According to r²SCAN, tetragonal Ti₂ReB₂ [P4/mbm, tetragonal] has an electrical resistivity of a square nanowire 8 nm wide at 300 K (r2SCAN) of 18.7 uOhm cm.
At the HSE06 level, trigonal Mg₂SBr₂ [P-3m1, trigonal] shows a calculated minimum direct band gap of 5.23 eV.
At the r²SCAN level, monoclinic SrNb₂V₂O₁₁ [Cm, monoclinic] shows a formation energy from the elements of -2.87 eV/atom.
At the r²SCAN level, monoclinic Be₂BrF₃ [C2, monoclinic] shows a D_calc of 2.67 g/cm^3 and a cohesion energy of 4.82 eV/atom.
At the r²SCAN level, RhAs [Pnma] shows an average volume per atom of 15.6 A^3/atom. Experiment gives it a volume of 15.09 Å³/atom (diffraction).
At the r²SCAN level, rhombohedral strontium stannate (SrSnO₃) [R-3c, rhombohedral] shows an average volume per atom of 13.3 A^3/atom. Measurements on SrSnO3 (Pnma) find a volume of 13.13 Å³/atom (diffraction).
According to HSE06, trigonal HgAs₂O₆ [P-31m, trigonal] has a formation energy from the elements of -1.05 eV/atom.
According to r²SCAN, rhombohedral zinc(II) nitrate (Zn(NO₃)₂) [R3, rhombohedral] has a r2SCAN electronic dielectric constant of 2.77.
According to r2SCAN+rVV10, monoclinic YBiNb₂O₈ [P2, monoclinic] has a D_calc of 6.73 g/cm^3, an energy relative to competing phases of 10 meV per atom and a cohesion energy of 6.53 eV/atom.
At the HSE06 level, orthorhombic lead tetrafluorostannate (PbSnF₄) [Pmmn, orthorhombic] shows a calculated band-gap energy of 4.49 eV. In experiments on PbSnF4 (fluorite, Fm-3m), the band gap is 3.5 eV (quenched to room temperature).
According to r2SCAN with spin-orbit coupling, CH3NH3SnBr3 [Pm] has a r²SCAN single-axis weight of the spin polarisation at the bottom of the conduction band of 100 %, a conduction-band-edge spin splitting calculated with r²SCAN of 55 meV, a r2SCAN split-off energy at the conduction band minimum of 0.457 eV, a single-axis spin fraction at the valence band edge in r²SCAN of 78 % and a r2SCAN spin splitting at the valence band maximum of 18 meV.
At the r2SCAN+rVV10 level, orthorhombic rubidium germanium iodide (RbGeI₃) [Pna2₁, orthorhombic] shows a formation energy from the elements of -0.88 eV/atom.